DFT results

Eu$_2$Ca$_2$Li$_5$As$_5$ [Cmcm] by PBE+U -> volume 22.0 A^3/atom
HfWZr2Si4 [Pm] by PET-OMat-S (machine-learned potential) -> volume 16.6 A^3/atom
Sn$_3$GaHf$_5$ [P6$_3$/mcm] by PET-OMat-S (machine-learned potential) -> volume 20.9 A^3/atom
Ga$_3$P$_2$Sb [I$\bar{4}$m2] by DFT-PBEsol -> volume 22.7 A^3/atom
Sn$_3$GeSi$_2$N$_8$ [Pm], ε$_{biax}$ = -1.2% in the (001) plane by DFT-PBEsol -> volume 13.0 A^3/atom
hexagonal FeMnP by DFT-r2SCAN -> volume 11.5 A^3/atom
PtRu$_3$ [Pmm2], uniaxial [010] strain of +1.6% by PET-OMat-S (machine-learned potential) -> volume 14.3 A^3/atom
Ti$_2$ZrPb$_3$O$_9$ [Pmm2], ε$_{biax}$ = -1.5% in the (100) plane by DFT (LDA) -> volume 12.6 A^3/atom
Ca$_3$AsSb [Pm$\bar{3}$m], uniaxial [110] strain of +2.4% by rSCAN -> volume 33.2 A^3/atom
Cu$_2$Au$_8$Ni$_5$ [Immm] by DFT-PBE -> volume 14.8 A^3/atom
SiSn [R3m] by DFT-PBEsol -> volume 26.8 A^3/atom
Ru$_2$CaSrO$_6$ [I$\bar{4}$2m] by MACE-MPA-0 (machine-learned potential) -> volume 12.2 A^3/atom
InGaAsSb [R3m], pressure: 1 GPa by RPBE -> volume 30.1 A^3/atom
LiIn [Fd-3m] by PET-OMat-S (machine-learned potential) -> volume 20.5 A^3/atom; vs experiment: volume 19.53 Å³/atom (diffraction)
HfPbCO [P3m1] by rev-vdW-DF2 -> volume 18.6 A^3/atom
h-TiBaO$_3$, ε$_{biax}$ = -1% in the (0001) plane by MACE-MPA-0 (machine-learned potential) -> volume 13.4 A^3/atom; vs experiment: unstrained TiBaO3 (P63/mmc): volume 13.21 Å³/atom (296 K, diffraction)
GeSc$_2$Se$_2$Te$_2$ [I$\bar{4}$m2] by DFT-PBE -> volume 26.9 A^3/atom
Ti$_2$TaN$_3$ [P$\bar{6}$m2] by MACE-MPA-0 (machine-learned potential) -> volume 10.2 A^3/atom
NiWO4 [Cmmm], no spin by rev-vdW-DF2 -> volume 10.3 A^3/atom; vs experiment: NiWO4 (P2/c): volume 10.65 Å³/atom (diffraction)
ZnCoSiO$_4$ [Imma], ε$_{biax}$ = -2% in the (100) plane by rigid-ion Morse (force field) -> volume 9.6 A^3/atom
B2 MnNi, uniaxial [111] strain of -3% by MEAM (force field) -> volume 11.5 A^3/atom; vs experiment: unstrained MnNi (Pm-3m): volume 13.23 Å³/atom (diffraction)
PtCu3 [Pm-3m], at 2.5 GPa by revPBE -> volume 13.0 A^3/atom
cubic perovskite CoNdO$_3$ [Pm$\bar{3}$m] by MACE-MPA-0 (machine-learned potential) (remark: not the ground state) -> volume 11.3 A^3/atom; vs experiment: volume 10.72 Å³/atom (diffraction)
PtTi$_4$Si$_3$ [Pm], uniaxial [001] strain of +3% by DFT-PBE -> volume 15.9 A^3/atom